When L12 HfIr3 is calculated with DFT-PBEsol, the calculated band gap is 0.00 eV.

We ran DFT-PBE on SrPt5 in P6/mmm and found that its lattice constant a is 5.480 Å, its lattice constant c is 4.404 Å, its density is 15.41 g/cm³, its mean distance to the nearest neighbour is 2.787 Å and its mean distance from Sr to its 18 nearest neighbours is 3.398 Å. In the lab, it shows a = 5.397, c = 4.364 Å (diffraction) and a density of 16.14 g/cm³ (Cu5Ca type).

We ran r2SCAN+D4 on Cd3Br4Cl2 in P-1 and found that its electron effective mass is 0.32 electron masses.

We ran DFT-PBEsol on AuAg5 in P-3m1 (remark: doubtful) and found that its density of states within about 0.4 eV of the Fermi level is 0.254 states/eV per atom.

We ran DFT-PBEsol on K6MnSe4 in P63mc and found that its largest spin moment on one atom is 4.151 μB.

We ran DFT-PBE on PtCuAl4 in R-3m and found that its density of states within about 0.2 eV of the Fermi level is 0.343 states/eV per atom.

We ran DFT-PBE on the (110) surface plane of orthorhombic tridymite (SiO2) in C2221 (13.2 Å thick film) and found that its electron affinity is 4.94 eV. Experiment gives SiO2 (phase not stated) an electron affinity of 0.9 eV.

We ran PET-MAD-S 1.6 (machine-learned potential) on the (10-10) surface plane of wurtzite InAs (3.7 Å thick film) and found that its surface energy is 0.43 J/m². Measurements on InAs (F-43m) find a surface energy of 0.43 J/m² (single crystal, (110) face, indentation).